Computed values

Al4CO4 in Cmc21, under uniaxial strain of -2% in the [010] direction by DFT (PBEsol) -> low-frequency dielectric constant 6.3
LiFeCl4 in I-4 by PET-OMat-S (machine-learned potential) (remark: doubtful: it relaxed to a cell whose proportions differ from the given one's by over 8%) -> formation energy from the elements -1.32 eV atom⁻¹
TaNb2TiN4 in P3m1 by DFT (PBEsol) -> stiffness matrix element C33 810.0 GPa, stiffness matrix element C44 188.5 GPa, Poisson's ratio (Voigt–Reuss–Hill average) 0.232, speed of sound (longitudinal, polycrystalline) 8.038 km s⁻¹, polycrystalline shear wave velocity 4.748 km s⁻¹, Debye temperature derived from elastic moduli 718.0 K
ZrTa3C4 in I4/mmm by AM05 -> DOS near EF (about ±0.2 eV) 0.292 states/eV per atom
Hf4AlB2Te in P-6m2 by DFT (PBEsol) -> lowest q = 0 optical phonon frequency ν_opt (minus sign if imaginary) 58.03 cm-1
Ca2Rh3As in R-3m, biaxially strained by +1% in the (0001) plane by mBEEF -> DOS near EF (about ±0.2 eV) 0.485 states/eV per atom, E(ε) − E(0) 2.009 meV per atom, ⟨σ∥⟩ (tension positive) 2.067 GPa
post-perovskite MgGeO3 in Cmcm, under uniaxial strain of +1.5% in the [010] direction by DFT (r2SCAN) -> low-frequency dielectric constant 22.4; vs measured: unstrained MgGeO3 (Pbca): static permittivity 6.8 (polycrystal, microwave dielectric measurement)
NbAl5 in Cm by DFT (LDA) -> DOS near EF (about ±0.2 eV) 0.388 states/eV per atom
LiNbIrGa in F-43m by SCAN -> theoretical band gap 0.67 eV
rock salt ScS in Fm-3m, under uniaxial strain of -1.5% in the [001] direction by DFT (PBEsol) -> lowest q = 0 optical phonon frequency ν_opt (minus sign if imaginary) 321.5 cm-1
Ga4AlN5 in I-4 by PET-OMAD-S (machine-learned potential) (remark: without LO-TO splitting) -> top zone-centre optical mode 687 cm-1
Zn2SnSiO6 in R3 by DFT (PBEsol) -> Debye temperature derived from elastic moduli 623.6 K